Simulation summary

Formula	Symmetry	System	Theory	Result	experimental value
NaMgAs	P4/nmm	-	r2SCANh	theoretical lowest direct bandgap 2.13 eV; density 2.96 g cm⁻³; energy above the convex hull of competing phases -97 meV/atom	-
RbAgTiF7	P21	-	r2SCAN+U	net magnetic moment μ 0.00 Bohr magnetons per atom	-
Rb3Mo7S14F3	R3	no spin	r2SCAN+rVV10	density 4.16 g cm⁻³; E_coh 4.68 eV atom⁻¹	-
Mn8Ni5Rh3	Pm-3m	-	r2SCAN meta-GGA	formation energy from the elements -0.36 eV atom⁻¹	-
Tl2BaHgF6	R-3	-	DFT (PBEsol)	density 6.97 g cm⁻³	-
LaMgAl	P-62m	-	r2SCAN meta-GGA	formation energy from the elements -0.34 eV atom⁻¹	-
HgBeCrF4	P4/n	-	r2SCAN+U	formation energy from the elements -2.62 eV atom⁻¹	-
Ta4BP	I422	-	r2SCAN meta-GGA	cell volume per atom 14.5 Å³ per atom	-
CaCuAs	P63/mmc	compare: mixture	RPBE	RPBE band gap 0.00 eV	-
CuAlI4	I-4	-	DFT (PBE)	density 4.02 g cm⁻³; energy above the convex hull of competing phases -23 meV/atom; E_coh 2.56 eV atom⁻¹	-
PrRu2P2	I4/mmm	-	r2SCAN meta-GGA	cell volume per atom 17.3 Å³ per atom	-
Na2AgSb	F-43m	-	r2SCAN+rVV10	cell volume per atom 21.7 Å³ per atom	Na2AgSb (Cmcm): volume 26.50 Å³/atom (diffraction)
ZnScGaO4	R3m	-	HSE06 hybrid DFT	theoretical lowest direct bandgap 4.21 eV; density 5.13 g cm⁻³; energy above the convex hull of competing phases 33 meV/atom	-
ScVO4	Cmcm	-	r2SCAN meta-GGA	formation energy from the elements -3.12 eV atom⁻¹	-
Sr2HgAs2	Ibam	-	r2SCAN meta-GGA	density 5.94 g cm⁻³; energy above the convex hull of competing phases 78 meV/atom; E_coh 2.94 eV atom⁻¹	-
NiTcI6	P42/m	-	r2SCAN+rVV10	net magnetic moment μ 0.12 Bohr magnetons per atom	-